Measurements on bulk InN (P63mc) find a band gap of 0.7 eV (300 K, direct). According to PBE+D4, the (112̄0) surface of hexagonal InN (5.3 Å film) has a calculated minimum direct band gap of 0.430 eV.

At the HSE06@PBE level, the (110) surface of K₂RbCl₃ [I4/mmm] (6.3 Å film) shows a calculated minimum direct band gap of 6.103 eV.

At the HSE06 level, GeSb₂Se₄ [R3m] (remark: doubtful: the step to a band edge, which was taken from another method's bands, may not hold here) shows a calculated minimum direct band gap of 0.341 eV.

At the LDA level, a nanosheet of B₂CSe [R3m] (1 layer) shows a calculated minimum direct band gap of 3.012 eV.

Experiment gives bulk RbF (rock salt, Fm-3m) a band gap of 10.3 eV (mostly low-temperature values). According to LAK, the (001) surface of RbF [Fm-3m] (8.2 Å film) has a calculated minimum direct band gap of 5.839 eV.

As measured, bulk MgGeO3 (Pbca) has an optical gap of 5.68 eV (polycrystal, 295 K, diffuse reflectance). According to HSE06@PBE, the (001) surface of clinopyroxene MgGeO3 [C2/c] (7.7 Å film) has a calculated minimum direct band gap of 3.558 eV.

At the PBE0@PBE level, the (010) surface of Ga₂AlP₂As [Cm] (7.8 Å film) shows a calculated minimum direct band gap of 2.765 eV.

According to PBE, CdZnSeTe [R3m] has a calculated minimum direct band gap of 0.635 eV.